DFT results

compound  space group  system  functional  remark  result  measured
monoclinic Ni5Si  C2/m, No. 12  -  DFT (PBEsol)  -  volume 10.4 Å³ per atom  -
InAl3PAs3  Pmm2  -0.8% uniaxial strain along [001]  r2SCAN meta-GGA  -  volume 23.4 Å³ per atom  -
orthorhombic Ta2MoO8  Cmmm, No. 65  -  r2SCAN meta-GGA  doubtful: the gap is so narrow that the bands may be crossed or inverted  calculated band gap 0.08 eV  -
theta-Al2O3  C2/m  +1.12% shear strain between [100] and [010]  mBEEF  doubtful: the differences between the cells may be largely numerical noise or rounding  mean electron mass 0.40 electron masses  -
rhombohedral Pb3BiO6  R-3, No. 148  -  SevenNet-l3i5 (machine-learned potential)  -  elastic constant C44 37.77 GPa; Poisson's ratio (Hill average) 0.301; longitudinal speed of sound in a polycrystal 3.736 km/s; transverse speed of sound in a polycrystal 1.993 km/s; elastic Debye temperature 259.7 K  -
AlMo3  Immm  -  EAM (force field)  -  bulk modulus 168 GPa  -
rhombohedral ScTi3Co8  R3m, No. 160  -  MACE-MPA-0 (machine-learned potential)  -  shear modulus (Hill average) 60.11 GPa; Young's modulus (Hill average) 161.7 GPa; elastic constant C11 261.9 GPa; elastic constant C12 135.9 GPa; elastic constant C13 123.9 GPa; elastic constant C33 271.6 GPa  -
orthorhombic Zn3STe2  C222, No. 21  biaxial ε∥ = -2.25%, (001) plane  HSEsol  -  calculated band gap 1.08 eV  -
hexagonal Na3Ba3Sb2Bi  P-62m, No. 189  -  SCAN+rVV10  -  mean electron mass 0.20 electron masses  -
tetragonal Au3Mg  I4/mmm, No. 139  ε_[001] = -1%, uniaxial  DFT (PBEsol)  -  volume 17.1 Å³ per atom  unstrained Au3Mg (Cmcm): volume = 16.92 Å³/atom (diffraction)
C2H6Zn  P21/c  at 1 GPa  r2SCAN+D4  doubtful  hole mass (harmonic mean over directions) 1.997 m_e  -
hexagonal H4MnNBr3  P63, No. 173  -  PET-OMat-S (machine-learned potential)  not the ground state  lowest optical phonon at the zone centre (negative if imaginary) 49.23 cm⁻¹  -
tetragonal YPt2P2  P4/nmm, No. 129  -  SCAN  -  density of states within about 0.2 eV of the Fermi level 0.208 states/eV per atom  -
monoclinic CaCoF5  C2/m, No. 12  biaxial ε∥ = -3%, (001) plane  TASK  -  largest spin moment on one atom 3.272 μB  -
monoclinic Ga3Al3Sb2PAs3  Cm, No. 8  ε_[100] = -1.5%, uniaxial  evGW0@PBEsol  -  calculated smallest direct gap 1.650 eV  -
monoclinic K4InBrCl4  Cm, No. 8  biaxial ε∥ = -1.2%, (001) plane  DFT (PBEsol)  -  volume 30.8 Å³ per atom  -